Simulation summary

InGaAlN3 (P3m1), +3.6% uniaxial strain along [0001], other dimensions held by HSE06@PBE → calculated lowest direct bandgap 1.256 eV
Sn2Ge2SeTe3 (Cm), -3% uniaxial strain along [001] by HSE06@PBE → calculated lowest direct bandgap 0.625 eV
Sc2Ge2Te5 (P-3m1), -0.5% uniaxial strain along [1-100] by PBEsol0 → calculated lowest direct bandgap 1.687 eV
WZ AlAs, +1.5% shear strain between [0001] and [11-20] by LDA → calculated lowest direct bandgap 1.710 eV; vs lab value: unstrained AlAs (F-43m): smallest direct gap = 3.0 eV (300 K)
YGaN2 (P3m1), +2.4% biaxial strain in the (0001) plane, other dimensions held by PBE → calculated lowest direct bandgap 0.761 eV
GaBAs2 (R3m) by HSE06@PBE → calculated lowest direct bandgap 0.841 eV
Li2SrSnS4 (I-42m), at 3 GPa by GW (G0W0 from PBEsol) → calculated lowest direct bandgap 3.927 eV; vs lab value: Li2SrSnS4 (I-42m) at ambient pressure: band gap = 3.1 eV (powder, optical absorption edge)
beta-HGaO2, +1% biaxial strain in the (001) plane by WC → calculated lowest direct bandgap 3.143 eV; vs lab value: HGaO2 (Pnma): band gap = 4.9 eV (nanostructure, UV-vis absorption)
Sn2BiTaO6 (Fm-3m) by HSE06@PBE → calculated lowest direct bandgap 1.754 eV
HgSnS2 (R3m) by HSE06@PBE → calculated lowest direct bandgap 1.094 eV
SrCl2 (Pnnm) by HSE06@PBE → calculated lowest direct bandgap 6.720 eV; vs lab value: SrCl2 (Fm-3m): band gap = 7.5 eV (Cl K and L2)
RbSrBr2I (P4/mmm) by MS2 → calculated lowest direct bandgap 4.548 eV
HfO2 (Pca21), +1% uniaxial strain along [100] by WC → calculated lowest direct bandgap 4.425 eV; vs lab value: unstrained HfO2 (phase not stated): smallest direct gap = 5.9 eV
ScInGa2O6 (R3) by PBE0 → calculated lowest direct bandgap 5.386 eV
BaMg2Bi2 (P-3m1) by HSE06@PBE → calculated lowest direct bandgap 1.059 eV
HfZr3S8 (P-4m2) by PBEsol → calculated lowest direct bandgap 0.737 eV